Computed values

We ran PBE on trigonal Cu2 Mg1 O3 (space group P3m1, no. 156) (pressurized to 16 GPa) and found that its V/N is 10.8 Å³ per atom. As measured, Cu2 Mg1 O3 (Pmmn) at ambient pressure has a volume of 9.94 Å³/atom (diffraction).
When cubic ordered Sn0.125Si0.875 (space group P-43m, no. 215) ((001) biaxial strain, ε = +1%) is calculated with GW (G₀W₀@PBE), the theoretical Eg^dir is 0.565 eV.
We ran r2SCAN on trigonal Mo2 W1 (space group P-3m1, no. 164) ((0001) biaxial strain, ε = +2.4%) and found that its density of states within about 0.2 eV of the Fermi energy is 0.522 states/eV per atom, its average vF is 7.499 10⁵ m/s, its total energy per atom referenced to zero strain is 26.26 meV atom⁻¹ and its average in-plane stress (tensile positive) is 10.89 GPa.
We ran PBE+U on AgV3O8 (space group P21/m) and found that its E_f is -2.08 eV atom⁻¹.
When orthorhombic perovskite sodium metaantimonate (Pna2_1 starting structure) is calculated with BLYP (remark: doubtful: it includes the strain energy of another functional's geometry), the energy difference ΔE with respect to the Pnma phase is 0.01 meV atom⁻¹.
We ran PBE on hexagonal ordered Ta0.2Nb0.8N (space group P-6m2, no. 187) and found that its lattice parameter a is 2.958 Å, its lattice parameter c is 14.43 Å, its ρ is 9.460 g/cm^3 and its mean nearest-neighbour distance is 2.233 Å.
When In4Sb3P (space group P-43m) (+0.75% uniaxial strain along [110]) is calculated with MACE-MPA-0+D3(BJ) (machine-learned potential), the total energy per atom referenced to zero strain is 0.274 meV atom⁻¹ and the uniaxial stress σ (positive in tension) is 0.355 GPa.
When In2AlAs3 (space group Imm2) is calculated with PET-OMat-S (machine-learned potential), the V/N is 27.4 Å³ per atom.
We ran PBE on tetragonal strontium tin oxide (space group I4/mcm, no. 140) and found that its V/N is 13.7 Å³ per atom. Experimentally, SrSnO3 (Pnma) has a volume of 13.07 Å³/atom (diffraction).
We ran PBE on TaMnGa2 (space group Cmmm) and found that its magnetic moment is 0.65 Bohr magnetons per atom.
We ran non-SCC DFTB (tight binding) on trigonal C2 Si1 (space group P3m1, no. 156) (remark: without LO-TO splitting) and found that its highest phonon wavenumber at q = 0 (without LO–TO splitting) is 1138 cm^-1.
We ran GFN1-xTB (tight binding) on wurtzite GeC (space group P63mc) and found that its V/N is 12.4 Å³ per atom.
When tetragonal Nb1 O6 Pb2 Zr1 (space group P4/mmm, no. 123) is calculated with revTPSS (remark: doubtful: it includes the strain energy of another functional's geometry), the E_f is -2.22 eV atom⁻¹.
We ran HSE06@PBE on monoclinic ordered ZnGe0.5Si0.5N2 (space group P21, no. 4) ((100) biaxial strain, ε = +4.5%) and found that its theoretical Eg^dir is 3.133 eV.
When tetragonal Ag6 In1 Sn1 (space group P4/mmm, no. 123) is calculated with PET-OMat-S (machine-learned potential), the K0 is 75 GPa.
When tetragonal Cd2 N2 Ni3 Pd3 (space group P4mm, no. 99) is calculated with PBEsol, the V/N is 12.8 Å³ per atom.
When hexagonal Al1 As2 B1 (space group P-6m2, no. 187) is calculated with r2SCAN0, the theoretical band gap is 0.00 eV.
When monoclinic ordered MoS0.5SeTe0.5 (space group Pm, no. 6) (-2% [010] uniaxial strain) is calculated with HSE06@PBE, the theoretical band gap is 1.12 eV.
When rhombohedral Bi2 Ge1 Te4 (space group R-3m, no. 166) ((0001) biaxial strain, ε∥ = +2%, ε⊥ = 0) is calculated with LDA, the hole conductivity effective mass (directional harmonic mean) is 0.071 m_0, the total energy per atom referenced to zero strain is 8.057 meV atom⁻¹ and the average in-plane stress (tensile positive) is 1.973 GPa.
When cubic ordered Zn2Sn0.5Si0.5O4 (space group F-43m, no. 216) is calculated with SevenNet-l3i5 (machine-learned potential), the E_f is -1.64 eV atom⁻¹.
We ran PBEsol on cubic barium metatitanate (space group Pm-3m, no. 221) and found that its theoretical Eg^dir is 1.889 eV. Experimentally, BaTiO3 (Pm-3m) has a band gap of 3.41 eV (thermal gap from high-temperature equilibrium conductivity (above 600 C), conductivity minimum vs PO2).
We ran GW (G₀W₀@PBE) on t-hafnium(IV) oxide ((001) biaxial strain, ε∥ = -3%, ε⊥ = 0) and found that its theoretical Eg^dir is 6.418 eV. In experiments on unstrained HfO2 (monoclinic, P21/c), the smallest direct gap is 5.61 eV (powder, 300 K, diffuse reflectance).
When monoclinic Hf1 Nb1 O4 (space group P21/c, no. 14) is calculated with SevenNet-0 (machine-learned potential), the V/N is 12.6 Å³ per atom.
When Cu4In (space group P-6m2) is calculated with PBE+D4 (remark: doubtful: it includes the strain energy of another functional's geometry), the E_f is 0.25 eV atom⁻¹.
We ran r2SCAN on rhombohedral ordered In0.5Ga0.5AlO3 (space group R3, no. 146) and found that its hole conductivity effective mass (directional harmonic mean) is 1.862 m_0.
When orthorhombic Al2 Hf1 O6 Sr1 (space group Imm2, no. 44) ((001) biaxial strain, ε = +1.6%) is calculated with PBE0@PBE, the theoretical band gap is 6.69 eV.
We ran PBE on tetragonal yttrium nickel borocarbide (YNi2B2C) (space group I4/mmm, no. 139) and found that its V/N is 10.9 Å³ per atom.
When trigonal cadmium germanium nitride (CdGeN2) (space group P3m1, no. 156) ((0001) biaxial strain, ε = +1%) is calculated with PBE, the density of states within about 0.2 eV of the Fermi energy is 0.149 states/eV per atom, the total energy per atom referenced to zero strain is 1.491 meV atom⁻¹, the average in-plane stress (tensile positive) is 1.965 GPa and the average vF is 1.797 10⁵ m/s.
When cubic Al1 Cu1 (space group Pm-3m, no. 221) is calculated with PBE (remark: without LO-TO splitting), the highest phonon wavenumber at q = 0 (without LO–TO splitting) is 239 cm^-1.
When orthorhombic ordered Zr0.5Ti0.5Si (space group Pmn21, no. 31) (-4.5% [010] uniaxial strain) is calculated with PBEsol, the total energy per atom referenced to zero strain is 19.23 meV atom⁻¹ and the uniaxial stress σ (positive in tension) is -8.407 GPa.
We ran LAK on tetragonal ordered BaZr0.5Ti0.5O3 (space group P4/mmm, no. 123) ((001) biaxial strain, ε = -4.5%) and found that its theoretical band gap is 2.45 eV. In experiments on unstrained BaZr0.5Ti0.5O3 (alloy, Pm-3m), the band gap is 3.3 eV (diffuse reflectance).
When monoclinic O8 P2 Zn3 (space group C2/c, no. 15) (+1.6% [010] uniaxial strain) is calculated with PBE, the effective mass of electrons is 0.44 m_0.